DFT results

HfSe₂ (hafnium diselenide) (P4₂/nmc) (at 2 GPa) was studied in hybrid DFT (HSE06), where its computed direct band gap equals 0.893 eV. In the lab, HfSe2 (1T, P-3m1) at ambient pressure shows a smallest direct gap of 2.02 eV (reflectivity).
B₂AsP (R3m) was studied in GFN1-xTB (tight binding), where its computed direct band gap equals 2.871 eV.
Within DFT (PBEsol), MgZn2O3 (Cmc21) (+1.5% biaxial strain in the (001) plane) is found to have a computed direct band gap of 1.486 eV. In the lab, MgZn2O3 (alloy, P63mc) shows a band gap of 3.99 eV (film, optical transmission).
La₂O₃ (lanthanum oxide) (P6/mmm) was studied in PBE+D3, where its computed direct band gap equals 2.056 eV. In experiments on La2O3 (C-form, Ia-3), the optical gap is 5.6 eV (film, onset of strong absorption, UV absorption edge).
vacancy-ordered double perovskite rubidium hexabromostannate (on the lattice of Rb2SnCl6) was studied in DFT (PBEsol), where its computed direct band gap equals 0.840 eV.
Within r2SCAN+D3(BJ), Ga₄Se₃S (P3m1) (+3.6% shear strain between [11-20] and [0001]) is found to have a computed direct band gap of 1.445 eV.
CdMgSSe (P3m1) was studied in PW91, where its computed direct band gap equals 1.348 eV.
Within DFT (PBEsol), cubic strontium titanate (Pm3̄m) (-3% uniaxial strain along [001]) is found to have a computed direct band gap of 2.105 eV. When unstrained SrTiO3 (Pm-3m) is measured, the smallest direct gap is 3.74 eV (photoelectrolysis quantum efficiency).
cubic BaZrO3 (Pm-3m) was studied in DFT (LDA), where its computed direct band gap equals 3.259 eV. In experiments on it, the smallest direct gap is 4.89 eV (cubic perovskite, UV-visible transmittance).
B₄AlSbAs₄ (Cm) (+1.5% shear strain between [010] and [001]) was studied in HSE06@PBE, where its computed direct band gap equals 1.531 eV.
3C-SiC (F-43m) was studied in DFT (PBE), where its computed direct band gap equals 4.522 eV. In the lab, it shows a smallest direct gap of 6.0 eV (3C, 298 K).
BaSiO₃ (barium metasilicate) (Amm2) (-1% biaxial strain in the (001) plane) was studied in PBE0@PBE, where its computed direct band gap equals 6.141 eV.
Within GW (G0W0@PBE), rock-salt barium telluride (Fm3̄m) (+3.6% uniaxial strain along [001], other dimensions held) is found to have a computed direct band gap of 2.918 eV.
Within HSE06@PBE, InAlN₂ (R3̄m) (+2.25% uniaxial strain along [0001], other dimensions held) is found to have a computed direct band gap of 3.353 eV. As measured, Al0.5In0.5N (alloy, wurtzite, P63mc) has an optical gap of 2.56 eV (film, sputtered on sapphire, degenerate n-type 10^20-10^21 cm-3, Burstein-Moss shifted).
Al₂SiGeO₇ (Cm) was studied in DFT (PBEsol), where its computed direct band gap equals 3.666 eV.
Si2N2O (Cmc21) (+3% biaxial strain in the (100) plane, other dimensions held) was studied in HSE06@PBE, where its computed direct band gap equals 6.064 eV.
Within DFT (PBE), Sn₃N₄ (tin nitride) (P31c) is found to have a computed direct band gap of 0.167 eV. Experiment gives Sn3N4 (γ, spinel, Fd-3m) a band gap of 1.6 eV (direct, approximate).
ZnSnO3 (R32) was studied in DFT (r2SCAN), where its computed direct band gap equals 1.833 eV. When ZnSnO3 (R-3) is measured, the band gap is 3.7 eV (powder, optical absorption).
Within HSE06@PBE, AlGaAs₂ (P3m1) (+2% biaxial strain in the (0001) plane, other dimensions held) is found to have a computed direct band gap of 1.121 eV.
pyrochlore cadmium pyroantimonate was studied in SCAN, where its computed direct band gap equals 1.076 eV.
A sheet of SnCdSe2 (+3% uniaxial strain along a shortest lattice vector) was studied in HSE06@PBE, where its computed direct band gap equals 2.119 eV.
Within mBJ, Sn₃HfO₈ (P4̄m2) is found to have a computed direct band gap of 2.797 eV.
InTe (indium monotelluride) (P6₃/mmc) was studied in vdW-DF-cx, where its computed direct band gap equals 0.276 eV. In experiments on InTe (P63/mmc), the band gap is 1.8 eV (film, 2 layers, scanning tunnelling spectroscopy).
Sr₆Li₂SbAsO₁₂ (R3̄) (+1.6% biaxial strain in the (11-20) plane) was studied in RPBE+D3, where its computed direct band gap equals 3.493 eV.
Al₂ScLaO₆ (I4̄2m) was studied in DFT (PBE), where its computed direct band gap equals 3.105 eV.
A sheet of SnO (tin monoxide) (+1.6% biaxial strain in its plane) was studied in PBE+D3, where its computed direct band gap equals 2.906 eV.
LiCuBr2 (P4/mmm) was studied in rSCAN, where its computed direct band gap equals 1.838 eV.
Within DFT (PBEsol), BaSrTi2O6 (P4/mmm) is found to have a computed direct band gap of 1.986 eV. Measurements on BaSrTi2O6 (alloy, Pm-3m) find a smallest direct gap of 3.96 eV (film, optical transmittance).
Within r2SCAN+rVV10, Al₂Ga₃InAs₆ (P3m1) (+1% biaxial strain in the (11-20) plane, other dimensions held) is found to have a computed direct band gap of 0.606 eV.
Within GW (G0W0@PBE), ZnO (zinc oxide) (F4̄3m) is found to have a computed direct band gap of 1.671 eV. Experimentally, it has a band gap of 3.27 eV (zinc blende).
Within HSE06@PBE, ZnCd₂MgO₄ (Cm) (at 10 GPa) is found to have a computed direct band gap of 1.906 eV.
Ga₃InO₆ (Cm) was studied in PW91, where its computed direct band gap equals 1.684 eV. In experiments on In0.5Ga1.5O3 (alloy, monoclinic beta-Ga2O3 type (dominant), C2/m), the band gap is 4.55 eV (film).